Simulation summary

Formula; Space group; System; Functional; Result; experiment
stannite-type Cu2ZnGeTe4; -; In replacing Ge, substitution level 1/4; hybrid DFT (HSE06); "calculated largest gap near E_F 0.200 eV; calculated energy gap between occupied and unoccupied states 0.000 eV"; -
YC3O6H3; R3m, rhombohedral; Br replacing O (2-fold site), substitution level 1/12; DFT (r2SCAN); "calculated largest gap near E_F 2.835 eV; calculated energy gap between occupied and unoccupied states 1.386 eV"; -
CdZn3S4; Cm, monoclinic; (010) facet, 3.9 Å thin film; DFT (r2SCAN); electron affinity (EA) 3.2 eV; -
BaNCOI; Pnma, orthorhombic; -; hybrid DFT (HSE06); "cell length a 8.659 angstrom; b 4.659 angstrom; c-axis lattice parameter 11.96 angstrom"; a = 8.545, b = 4.746, c = 11.601 Å (298 K, diffraction, on the paper's own axes)
Ba2Au4AgZn3; C222; Sr substituting for Ba, 1 in 6; DFT (PBEsol); ΔE_sub 0.0 eV; -
Zr5Ge4; P63/mcm; neutral Ge vacancy (8-fold site), 36-atom cell, Zr-rich; DFT (r2SCAN); E_f -0.9 eV; -
Ca3Pt2In3; P-62m; (10-10) surface, 12.7 Å film; DFT (r2SCAN); specific surface energy 0.9 J/m2; -
Ba4Sr2Ca3; C2/m; -; PET-OMat-S (machine-learned potential); min. optical phonon freq. at Γ (imag. as negative) 33.02 cm⁻¹; -